First-principles data

Zr₆PdSe₂ [P-62m], at 10 GPa by hybrid DFT (HSE06) -> theoretical band gap 0.0 eV
MnFe3PtNi3 [Cm], +3.6% shear strain between [010] and [001] by N12 (remark: not the ground state) -> theoretical band gap 0.0 eV
Ca₂AlNbO₆ [C2/m] by DFT (PBEsol) -> hole effective mass m_h* harmonically averaged over directions 1.894 m_0
Ag2MnTeO6 [R3] by DFT (PBEsol) -> cell volume per atom 12 Å3/atom
RhMgIn3 [Pm-3m] by PET-OMat-S (machine-learned potential) -> cell volume per atom 28 Å3/atom
Cu₂RhCl₆ [R-3] by rVV10 -> lattice constant a 6.190 angstrom, c-axis length 17.32 angstrom, density 3.837 g cm⁻³, avg. NN distance r_NN 2.249 angstrom
NbCo₃Si₅ [I-4m2] by PET-OMat-S (machine-learned potential) -> lowest optical phonon frequency at Γ (imaginary shown as negative) 106.8 1/cm
HgCd₃S₄ [R3m] by hybrid DFT (HSE06) -> theoretical E_g^dir 1.527 eV
SrCrS₂ [P4/nmm], on the lattice of BaCrS2 by PBEsol+DMFT -> largest local d moment surviving at long times in the paramagnet 3.756 μ_B, largest instantaneous d-shell moment m_inst 3.901 μ_B
NbPtAg₃Pd [Pm], Pm order by DFT (PBEsol) -> DOS within ~0.4 eV of E_F 0.646 states/eV per atom
Al2Zr2TeSe [P4mm], +1% biaxial strain in the (110) plane by DFT (r2SCAN) -> ε_⊥ (normal to the (110) plane) -1.562 %
Pb₃Sn₂HgS₆ [C2/m] by DFT (PBEsol) -> lowest optical phonon frequency at Γ (imaginary shown as negative) 17.03 1/cm
C15 ScCo₂ by hybrid DFT (HSE06) (remark: doubtful: the cell isn't fully relaxed) -> formation energy -0.3 eV per atom [expt.: formation enthalpy = -97.5 kJ/mol (give or take 0.022, by direct synthesis calorimetry)]
NbRu₅NiAl₅ [I-4m2] by DFT (PBEsol) -> C33 356.6 GPa, C44 113.7 GPa, Poisson's ratio from the Hill-averaged bulk and shear moduli 0.280, v_L (polycrystal) 6.708 km/s, S-wave velocity of the polycrystalline material 3.711 km/s, Debye temperature Θ_D from the average sound velocity 518.6 K
BaMgZnGa₂ [I-4m2] by DFT (PBEsol) -> cell volume per atom 23 Å3/atom
TiMo₅Ir₂ [P-4m2] by MACE-MPA-0 (machine-learned potential) -> G_H 66.50 GPa, E_VRH 182.4 GPa, C11 386.7 GPa, C12 145.7 GPa, C13 189.2 GPa, C33 314.3 GPa